crystal	symmetry	case	theory	calculated band gap E_g [eV]	lab value
EuGa2Al2 (100) surface	No. 139	slab thickness = 4.2 Å	hybrid DFT (HSE06)	0.00	-
ordered Ga2Se1.5Te1.5 (010) surface	No. 8	slab thickness = 4.0 Å	hybrid DFT (HSE06)	2.34	-
ordered Ga0.75Al0.25P0.75Sb0.25 (11-20) surface	No. 160	slab thickness = 4.0 Å	hybrid DFT (HSE06)	2.47	-
scheelite-type ScVO4 (101) surface	-	slab thickness = 8.8 Å	hybrid DFT (HSE06)	4.39	bulk ScVO4 (I41/amd): optical gap = 3.49 eV (77 K, lowest band of the luminescence excitation spectrum)
Cu2TeBr6	No. 148	-	HISS	2.85	-
CoNi4 (100) surface	No. 87	slab thickness = 8.2 Å	HISS	0.00	-
V3W	No. 225	-	HISS	0.00	-
Au3In2Bi2 (110) surface	No. 12	slab thickness = 12.2 Å	mBEEF	0.00	-